When NiS [Fm-3m] (+0.5% biaxial strain in the (001) plane) is calculated with DFT-PBEsol, the density is 5.929 g/cm³, the mean distance to the nearest neighbour is 2.321 Å, the shortest distance from Ni to its first shell of neighbours is 2.321 Å, the longest distance from Ni to its first shell of neighbours is 2.340 Å and the strain normal to the (001) plane is -0.279 %. When unstrained NiS (millerite, R3m) is measured, the density is 5.25 g/cm³.
We ran DFT-PBE on ordered CoGa₀.₅Al₀.₅ [P4/mmm, tetragonal] (-1% equibiaxial strain in (110)) and found that its volume is 12 Å³/atom.
We ran SevenNet-0 (machine-learned potential) on Rh [Fm-3m] and found that its volume is 14 Å³/atom. As measured, it has a volume of 13.75 Å³/atom (diffraction).
When ordered W₀.₅Mo₀.₅S₂ [P-6m2, hexagonal] ([11-20] axis strained uniaxially by -2.4%) is calculated with GW (G0W0@PBE), the calculated band gap is 1.2 eV. When unstrained W0.5Mo0.5S2 (alloy, P63/mmc) is measured, the band gap is 1.4 eV (photoluminescence at ambient conditions).
We ran DFT-PBE on intermetallic Cu₂NiAl [F-43m, cubic] (P = 10 GPa) and found that its lattice constant a is 5.674 Å, its density is 7.736 g/cm³, its mean distance to the nearest neighbour is 2.457 Å and its mean distance from the Al site to its 8 nearest neighbours is 2.457 Å.
When intermetallic In₂Cu [P-3m1, trigonal] is calculated with DFT-PBE, the resistivity times mean free path, ρλ (in the basal plane) is 8.578 10⁻¹⁶ Ω m² and the resistivity times mean free path, ρλ (along c) is 11.76 10⁻¹⁶ Ω m².
When PbMgS2 [P3m1] is calculated with DFT (LDA), the volume is 28 Å³/atom.
We ran DFT-PBE on CuPt-type GaAs₀.₅Sb₀.₅ (remark: doubtful) and found that its lattice constant c is 20.78 Å.